DFT results

Q: What does PBEsol give for Ga7N3As3Sb (space group Imm2) (+2% uniaxial strain along [100])?
A: The uniaxial stress, positive in tension is 1.480 GPa.

Q: What does HSE06+D3 give for beta-GaS (space group P63/mmc) (at 1 GPa)?
A: The volume is 21.2 Å³ per atom.
In the lab, GaS (P63/mmc) at ambient pressure shows a volume of 21.57 Å³/atom (diffraction).

Q: What does optPBE-vdW give for NiLaO2 (space group P4/mmm)?
A: The magnetic moment is 0.04 μB per atom.

Q: What does SevenNet-0 (machine-learned potential) give for InAlAg2O4 (space group P2/m)?
A: The bulk modulus is 123 GPa.

Q: What does r2SCAN+D4 give for C10H12As2O4 (space group P-1)?
A: The electron effective mass is 1.72 electron masses.

Q: What does HSE06 give for HfO (hafnium(II) oxide) (space group P-62m) (-2% uniaxial strain along [11-20])?
A: The volume is 12.3 Å³ per atom.

Task: estimate the PBEsol result for CoZrSi (space group Pnma) (+1.5% biaxial strain in the (100) plane).
Answer: volume 14.7 Å³ per atom

Q: What does TM give for LuLaP2 (space group P4/mmm) (P2/m order with 67% unlike pairs) (remark: doubtful: it includes the strain energy of another functional's geometry)?
A: The energy relative to the R-3m order is 76.71 meV/atom.

Task: estimate the HSE06 result for LaMnPtGe2 (space group I-4m2) (-1% biaxial strain in the (001) plane).
Answer: calculated band gap 0.00 eV

Task: estimate the HSE06 result for Sn3Au3AgIn2 (space group P3m1) (remark: doubtful).
Answer: density of states within about 0.2 eV of the Fermi level 0.260 states/eV per atom

Q: What does r2SCANh give for Sn6Pb2Se7S (space group Cm)?
A: The calculated band gap is 1.13 eV.

Task: estimate the SCAN+rVV10 result for Zr5Hf3C4S2O2 (space group Pm) (remark: doubtful: it includes the strain energy of another functional's geometry).
Answer: formation energy -1.75 eV per atom

Task: estimate the PET-OMat-S (machine-learned potential) result for Co8Pt3Fe (space group P2/m) (remark: without LO-TO splitting).
Answer: highest zone-center phonon 244 cm⁻¹

Task: estimate the rev-vdW-DF2 result for PtSi2 (space group Pnnm) (on the lattice of PtGe2).
Answer: elastic Debye temperature 326.4 K

Q: What does HSE06 give for Ga2MgGeO6 (space group R-3)?
A: The calculated smallest direct gap is 5.532 eV and the median energy of the optical transitions is 12.74 eV.

Q: What does PBE+U give for V2Ti2SrO9 (space group P1)?
A: The volume is 12.5 Å³ per atom.

Q: What does PET-OMat-S (machine-learned potential) give for CoPt4CrP (space group P4/mmm)?
A: The bulk modulus is 186 GPa.

Q: What does r²SCAN give for HgPb4Te5 (space group I4/mmm)?
A: The lattice constant a is 4.584 Å, the lattice constant c is 32.10 Å, the density is 8.212 g/cm³ and the mean distance to the nearest neighbour is 3.156 Å.

Task: estimate the MS2 result for L12 trinickel silicide (-1% biaxial strain in the (110) plane).
Answer: density of states within about 0.2 eV of the Fermi level 0.543 states/eV per atom, mean Fermi velocity 1.695 10⁵ m/s, energy relative to the unstrained cell 2.918 meV/atom and mean in-plane stress, positive in tension -4.775 GPa

Q: What does rVV10 give for n-butane (C4H10) (-1.2% biaxial strain in the (001) plane) (remark: doubtful: two programs disagree under rVV10)?
A: The electron effective mass is 1.92 electron masses.

Task: estimate the HSE06 result for Cr4Co2CAs (space group P-3m1).
Answer: density of states within about 0.2 eV of the Fermi level 0.617 states/eV per atom

Q: What does LDA give for MoReSnS6 (space group P3m1)?
A: The density of states within about 0.2 eV of the Fermi level is 0.567 states/eV per atom, the spin polarisation near the Fermi level is 25.95 % and the largest spin moment on one atom is 0.423 μB.

Task: estimate the PBEsol+DMFT result for Cu2PdIr3 (space group P4mm).
Answer: largest lasting moment of a d shell in the paramagnet 0.037 μB, largest instantaneous moment of a d shell 0.793 μB and mass enhancement of the quasiparticles 1.012

Q: What does WC give for SnSi3 (space group P3m1)?
A: The density of states within about 0.4 eV of the Fermi level is 0.121 states/eV per atom.

Q: What does SevenNet-l3i5 (machine-learned potential) give for CrPbLi2O4 (space group I-42m) (remark: doubtful: the cell is unstable against strain in DFT)?
A: The shear modulus (Hill average) is 22.13 GPa, the Young's modulus (Hill average) is 59.39 GPa, the elastic constant C11 is 128.0 GPa, the elastic constant C12 is 39.22 GPa, the elastic constant C13 is 49.14 GPa and the elastic constant C33 is 63.14 GPa.

Task: estimate the HSE06 result for CdPt2Cr (space group P4/mmm).
Answer: formation energy -0.45 eV per atom

Task: estimate the r²SCAN result for Ni2CoTa (space group Pmmn).
Answer: volume 11.9 Å³ per atom

Task: estimate the EAM (force field) result for Au6Al (space group R-3) (at 5 GPa).
Answer: volume 16.8 Å³ per atom

Task: estimate the HSE06 result for CsCl-type AuTi (at 7.5 GPa) (remark: doubtful).
Answer: magnetic moment 0.65 μB per atom

Q: What does PBEsol give for InSc2N (space group R-3m) (+2% uniaxial strain along [0001], other dimensions held)?
A: The calculated band gap is 0.00 eV.

Q: What does rev-vdW-DF2 give for Ga2Rh3Mn (space group P-3m1) (spins up-up-down-down)?
A: The magnetic moment is 0.00 μB per atom.

Task: estimate the PBEsol result for CoIr2Al2 (space group I4/mmm).
Answer: volume 13.9 Å³ per atom